formula & space group & theory & C44 [GPa] & Poisson's ratio (Hill) & speed of sound (longitudinal, polycrystalline) [km/s] & transverse elastic wave velocity in the polycrystal [km/s] & Debye temperature from elastic constants [K] & measured \\
\hline
GaAlN$_{2}$ & R-3m & PET-OMAD-S (machine-learned potential) & 129.0 & 0.239 & 8.924 & 5.227 & 834.1 & - \\
NbRu2Al & P4/mmm & SevenNet-0 (machine-learned potential) & 55.60 & 0.394 & 5.648 & 2.359 & 323.6 & - \\
half-Heusler MgPtSb & - & PBEsol & 42.12 & 0.331 & 4.087 & 2.055 & 250.3 & - \\
zinc-blende ZnS & F-43m & PBE & 46.03 & 0.298 & 5.345 & 2.866 & 350.7 & C44 45 GPa (zincblende, 298 K), Poisson's ratio 0.29 (sphalerite, CVD material), longitudinal speed of sound 5.31 km/s (sphalerite, mean value for mineral), transverse speed of sound 2.776 km/s (295 K, Voigt-Reuss-Hill average of measured elastic constants), Debye temperature 315 K (cubic, 300 K) \\
Y3GaN4 & P-4m2 & PET-OMAD-S (machine-learned potential) & 45.83 & 0.385 & 5.616 & 2.428 & 324.1 & - \\
NbRuRhAl & P4mm & PET-OMat-S (machine-learned potential) & 89.92 & 0.343 & 5.781 & 2.830 & 384.7 & - \\
half-Heusler ZrCoAs & - & LDA & 86.12 & 0.277 & 6.149 & 3.414 & 453.0 & - \\
Heusler ScNi2Sn & Fm-3m & LDA & 84.55 & 0.330 & 5.387 & 2.714 & 374.3 & - \\